First-principles data

compound  space group  case  functional  remark  result  lab value
CrB-type CaSi  Cmcm  -  revTPSS  doubtful  Fermi velocity averaged over the Fermi surface 3.535 10⁵ m/s  -
ordered Ba0.25Sr0.75Cl2  Pm-3m  -  GGA-PBEsol  -  density 3.316 g/cm^3; average nearest-neighbor distance 3.017 Å; unit cell dimension a 6.996 Å; average distance between Sr and its 8 nearest neighbours 3.010 Å; average distance between Ba and its 8 nearest neighbours 3.088 Å  -
hexagonal TiB2  -  -  GGA-PBE  -  E_form -1.06 eV per atom  formation enthalpy -76.6 kcal/mol (298 K, recommended from two calorimetric studies)
BN  F-43m  under 2 GPa  GGA-PBE  -  cell volume per atom 5.9 Å³ per atom  BN (F-43m) at ambient pressure: volume 5.91 Å³/atom (diffraction)
CaMg2Bi2  P-3m1  -  r2SCAN+D3(BJ)  -  cell volume per atom 29.5 Å³ per atom  volume 29.57 Å³/atom (173 K, diffraction)
rock-salt CdO  -  -  GGA-PBE  -  bulk modulus B 132 GPa  bulk modulus 148 GPa (monteponite, isothermal)
galena (PbS)  -  -  LDA  -  cell volume per atom 24.5 Å³ per atom  volume 26.06 Å³/atom (250 K, diffraction)
GaAs  -  ε_biax = +3% in the (111) plane, all other strains zero  bond-order (force field)  -  strain-induced change in total energy 21.91 meV/atom; average of the two in-plane principal stresses (tension taken as positive) 4.845 GPa  -